In experiments on unstrained LaAlO3 (Pm-3m), the volume is 11.08 Å³/atom (diffraction).
Q: What does PBE+D3(BJ) give for cubic LaAlO$_3$ (-0.5% (001) biaxial strain)?
A: The atomic volume is 10.8 Å³ per atom.

Q: What does DFT-r2SCAN give for MgCuO2 [Pm]?
A: The mean density of states in a window of roughly ±0.4 eV centred on E$_F$ is 0.468 states/eV per atom, the degree of spin polarisation around E$_F$ is -80.67 % and the highest spin magnetic moment among all atomic sites is 0.626 μB.

Task: estimate the r2SCAN+rVV10 result for hexagonal WReS$_4$ [P-6m2] (at 6 GPa).
Answer: mean density of states in a window of roughly ±0.2 eV centred on E$_F$ 0.549 states/eV per atom

Q: What does DFT-PBE give for Sr3AlAs3 [Cmce] (-1.5% uniaxial strain along [100])?
A: The calculated bandgap energy is 0.97 eV.

Q: What does DFT-PBE give for rutile ZnF$_2$ (+1.5% [001] uniaxial strain)?
A: The static dielectric constant κ is 8.5.

Task: estimate the DFT-PBE result for V2Se5 [Cmmm] (remark: doubtful).
Answer: mean density of states in a window of roughly ±0.2 eV centred on E$_F$ 0.491 states/eV per atom and degree of spin polarisation around E$_F$ 5.60 %

Q: What does revPBE give for hexagonal La$_5$Sn$_3$ [P6$_3$/mcm]?
A: The atomic volume is 35.6 Å³ per atom.

Q: What does DFT-r2SCAN give for monoclinic PdPtTe$_2$Se$_2$ [P2/m]?
A: The mean density of states in a window of roughly ±0.2 eV centred on E$_F$ is 0.384 states/eV per atom.

Q: What does DFT-r2SCAN give for rhombohedral ScInBi$_2$O$_6$ [R3] (strained +4.5% in shear between [0001] and [11-20]) (remark: doubtful)?
A: The electron effective mass is 0.74 m_0.

Q: What does mBJ give for tetragonal AgInI$_2$ [I4/mcm] (+2% (110) biaxial strain)?
A: The calculated bandgap energy is 1.38 eV.

Q: What does DFT-r2SCAN give for hexagonal HfWN$_2$ [P-6m2] (-2.4% (0001) biaxial strain)?
A: The atomic volume is 10.4 Å³ per atom.

Q: What does DFT-r2SCAN give for trigonal W$_3$Co$_2$Ni [P-3m1]?
A: The mean density of states in a window of roughly ±0.2 eV centred on E$_F$ is 0.872 states/eV per atom.

Task: estimate the DFT-PBEsol result for HfNbO4 [P-4m2] (remark: doubtful: it includes the strain energy of another functional's geometry).
Answer: ΔE$_f$ -3.16 eV atom⁻¹

Task: estimate the MACE-MPA-0+D3(BJ) (machine-learned potential) result for GaAlSb2 [P3m1].
Answer: bulk modulus B 58 GPa

Q: What does DFT-PBEsol give for monoclinic MgHgTe$_{10}$ [C2/m] (at 4 GPa)?
A: The lattice constant a is 10.56 angstrom, the unit cell dimension b is 7.602 angstrom, the c lattice constant is 8.687 angstrom, the mass per unit volume is 7.385 g/cm^3, the nearest-neighbor distance averaged over all atoms is 2.814 angstrom and the minimum first-shell coordination distance d$_{min}$ of Mg is 2.879 angstrom.

Q: What does DFT-r2SCAN give for rhombohedral MnFe$_2$PdNi$_{12}$ [R-3m]?
A: The mean density of states in a window of roughly ±0.4 eV centred on E$_F$ is 0.736 states/eV per atom, the degree of spin polarisation around E$_F$ is -57.59 % and the highest spin magnetic moment among all atomic sites is 3.506 μB.